At the r²SCAN+rVV10 level, alpha-Zn2V2O7 in C2/c (-0.5% uniaxial strain along [001]) shows a V/N of 13 Å³ per atom. When unstrained Zn2V2O7 (C2/m) is measured, the volume is 12.71 Å³/atom (diffraction).